Calculations on Se replacing Te (site 3 of 3) in tsumoite (bismuth monotelluride) (5.56% Se) with PBE+D3(BJ) yield a unit-cell edge length a of 4.408 Å, a c-axis length of 23.85 Å, an average distance from the dopant site to its 6 nearest neighbors of 3.143 Å and a change in average atomic volume of -0.710 %.

Calculations on Ir replacing Pd (site 2 of 2) in PdSeS in P21/c (12.5% Ir) with PBEsol yield a unit-cell edge length a of 5.847 Å, a cell length b of 5.757 Å, a c-axis length of 6.548 Å, an average distance from the dopant site to its 4 nearest neighbors of 2.400 Å and a change in average atomic volume of -7.303 %.

Calculations on Ge replacing P in zinc tin phosphide in P-4m2 (1 in 16) with PBE yield a unit-cell edge length a of 4.051 Å, a c-axis length of 5.698 Å, an average distance from the dopant site to its 4 nearest neighbors of 2.542 Å and a change in average atomic volume of 0.768 %.

With r2SCAN, we obtain for Ge replacing Si (next to 4 Si and 4 Zr) in C49 zirconium disilicide (5% Ge) a unit-cell edge length a of 3.694 Å, a cell length b of 14.89 Å, a c-axis length of 3.671 Å, an average distance from the dopant site to its 8 nearest neighbors of 2.742 Å and a change in average atomic volume of 0.458 %.

Calculations on Hf replacing Zr in Zr2AlN MAX phase (6.25% Hf) with PBEsol yield a unit-cell edge length a of 3.218 Å, a c-axis length of 14.31 Å, an average distance from the dopant site to its 3 nearest neighbors of 2.207 Å and a change in average atomic volume of -0.372 %.

Calculations on Cl replacing Se (site 3 of 6) in ordered PtS0.25Se1.5Te0.25 in P3m1 (1 in 24) with PBE+D3(BJ) yield a unit-cell edge length a of 3.786 Å, a c-axis length of 19.34 Å, an average distance from the dopant site to its 3 nearest neighbors of 2.589 Å and a change in average atomic volume of 0.276 %.

With PBEsol, we obtain for Ni replacing Si in WGeSi in P4/nmm (1 in 8) a unit-cell edge length a of 3.236 Å, a c-axis length of 8.083 Å, an average distance from the dopant site to its 10 nearest neighbors of 2.595 Å and a change in average atomic volume of -0.109 %.

Experiment gives KZnF3 (Pm-3m) a = 4.058 Å (cubic perovskite). With r2SCAN, we obtain for cubic potassium zinc fluoride a unit-cell edge length a of 4.050 Å.

Calculations on Bi substituting for Re in BaReO3 in Pm-3m (14.3% Bi) with r2SCAN yield a unit-cell edge length a of 4.093 Å, an average distance from the dopant site to its 6 nearest neighbors of 2.245 Å and a change in average atomic volume of 4.579 %.

Experiment gives WN2 (hexagonal) a density of 7700 kg/m³. With PBEsol, we obtain for tungsten dinitride in P-6m2 a unit-cell edge length a of 2.896 Å, a c-axis length of 3.889 Å, a volumetric mass density of 12.45 g/cc, an average distance from each atom to its closest neighbor of 1.634 Å and an average N nearest-neighbor distance of 1.410 Å.

Calculations on Mn replacing Ni in TiCoNiSi6 in Cm (1 in 4) with LDA yield a unit-cell edge length a of 5.095 Å, a cell length b of 5.097 Å, a c-axis length of 9.786 Å, an average distance from the dopant site to its 8 nearest neighbors of 2.299 Å and a change in average atomic volume of 0.323 %.

Calculations on ordered HgS0.25Te0.75 in Pmm2 with PBEsol yield a unit-cell edge length a of 4.503 Å, a cell length b of 9.029 Å and a c-axis length of 6.320 Å.

Calculations on In replacing Pb in Cu3Au-type NaPb3 (4.17% In) with PBEsol yield a unit-cell edge length a of 4.841 Å, an average distance from the dopant site to its 12 nearest neighbors of 3.397 Å and a change in average atomic volume of -0.546 %.

With PBEsol, we obtain for Sn replacing Sb in ordered In0.5Al0.5Sb in P-4m2 (1 in 16) a unit-cell edge length a of 4.465 Å, a c-axis length of 6.376 Å, an average distance from the dopant site to its 4 nearest neighbors of 2.707 Å and a change in average atomic volume of -0.034 %.

With r2SCAN, we obtain for Sn substituting for Si in Hf2CSi in Imm2 (25% Sn) a unit-cell edge length a of 3.136 Å, a cell length b of 7.683 Å, a c-axis length of 5.036 Å, an average distance from the dopant site to its 2 nearest neighbors of 2.372 Å and a change in average atomic volume of 4.424 %.

With PBEsol, we obtain for ordered Hg0.4Zn0.6S0.4Te0.6 in Cm a unit-cell edge length a of 7.298 Å, a cell length b of 4.238 Å, a c-axis length of 17.58 Å, a volumetric mass density of 6.437 g/cc, an average distance from each atom to its closest neighbor of 2.557 Å and an average distance from Zn to its 4 nearest neighbors of 2.584 Å.

With PBEsol, we obtain for P replacing As in tetragonal BaNi2As2 in I4/mmm (10% P) a unit-cell edge length a of 4.077 Å, a c-axis length of 11.52 Å, an average distance from the dopant site to its 4 nearest neighbors of 2.191 Å and a change in average atomic volume of -0.764 %.

Experimentally, ReSTe (F-43m) has a = 10.057 Å (diffraction). Calculations on ReSTe in F-43m with PBE yield a unit-cell edge length a of 10.19 Å, a volumetric mass density of 8.679 g/cc, an average distance from each atom to its closest neighbor of 2.509 Å and a closest atom–atom distance of 2.344 Å.

Calculations on Pb3HgSeTe3 in Amm2 with r2SCAN yield a unit-cell edge length a of 4.575 Å, a cell length b of 12.25 Å and a c-axis length of 9.638 Å.

Calculations on Fe2PtNi in Pmmm with PBE yield a unit-cell edge length a of 2.652 Å, a cell length b of 3.662 Å, a c-axis length of 5.243 Å, a volumetric mass density of 11.92 g/cc, an average distance from each atom to its closest neighbor of 2.527 Å and a closest atom–atom distance of 2.457 Å.

Experimentally, PI3 (hexagonal, P63) has a density of 4.18 g/cm³ (X-ray density). With PBE+D3(BJ), we obtain for phosphorus triiodide in R-3 a unit-cell edge length a of 6.990 Å and a volumetric mass density of 4.807 g/cc.

Calculations on Sc replacing Zr (site 3 of 3) in Hf3Zr2Sn in Pmm2 (1 in 8) with PBEsol yield a unit-cell edge length a of 3.175 Å, a cell length b of 15.16 Å, a c-axis length of 5.401 Å, an average distance from the dopant site to its 12 nearest neighbors of 3.129 Å and a change in average atomic volume of -0.022 %.

With PBEsol, we obtain for ordered Ta0.5Nb0.5P in Imm2 a unit-cell edge length a of 3.307 Å, a cell length b of 3.320 Å, a c-axis length of 11.30 Å, a volumetric mass density of 8.991 g/cc, an average distance from each atom to its closest neighbor of 2.514 Å and a closest atom–atom distance of 2.513 Å.

Calculations on Hg replacing Al in ordered Al0.25Ga0.75As in Pm-3m (1 in 4) with PBEsol yield a unit-cell edge length a of 5.315 Å, an average distance from the dopant site to its 6 nearest neighbors of 2.770 Å and a change in average atomic volume of 1.420 %.

Calculations on Bi replacing Ti in Sr2TiSnO6 in I4/m (1 in 4) with PBE yield a unit-cell edge length a of 5.750 Å, a c-axis length of 8.131 Å, an average distance from the dopant site to its 6 nearest neighbors of 2.182 Å and a change in average atomic volume of 3.886 %.

Measurements on LaAu (Cmcm) find a = 3.95, b = 11.2, c = 4.78 Å (on the paper's own axes). With PBEsol, we obtain for LaAu in Cmcm a unit-cell edge length a of 3.931 Å, a cell length b of 11.36 Å, a c-axis length of 4.757 Å, a volumetric mass density of 10.50 g/cc, an average distance from each atom to its closest neighbor of 3.106 Å and a closest atom–atom distance of 3.074 Å.

Calculations on Ti replacing Hf in Hf2CO in R-3m (1 in 14) with PBEsol yield a unit-cell edge length a of 3.210 Å, a c-axis length of 15.82 Å, an average distance from the dopant site to its 6 nearest neighbors of 2.258 Å and a change in average atomic volume of -1.015 %.

Calculations on TiNbO4 in Cmmm with PBEsol yield a unit-cell edge length a of 6.621 Å, a cell length b of 6.755 Å, a c-axis length of 2.956 Å, a volumetric mass density of 5.144 g/cc, an average distance from each atom to its closest neighbor of 1.982 Å and a closest atom–atom distance of 1.970 Å.

With PBE, we obtain for CaBe2Ge2 in Cmme a unit-cell edge length a of 5.700 Å, a cell length b of 5.706 Å and a c-axis length of 9.867 Å.

With PBEsol, we obtain for PdNiSi2 in Pmn21 a unit-cell edge length a of 3.386 Å, a cell length b of 5.370 Å, a c-axis length of 5.832 Å, a volumetric mass density of 6.931 g/cc, an average distance from each atom to its closest neighbor of 2.333 Å and a closest atom–atom distance of 2.333 Å.

Calculations on Bi2Sb2SeTe5 in P1 with LDA yield a unit-cell edge length a of 4.242 Å, a cell length b of 7.357 Å, a c-axis length of 10.15 Å, a volumetric mass density of 7.442 g/cc, an average distance from each atom to its closest neighbor of 2.954 Å and an average distance from Se to its 3 nearest neighbors of 2.827 Å.

With r2SCAN, we obtain for Si replacing B in calcite-type gallium borate (1 in 8) a unit-cell edge length a of 4.607 Å, a c-axis length of 14.47 Å, an average distance from the dopant site to its 3 nearest neighbors of 1.670 Å and a change in average atomic volume of 3.454 %.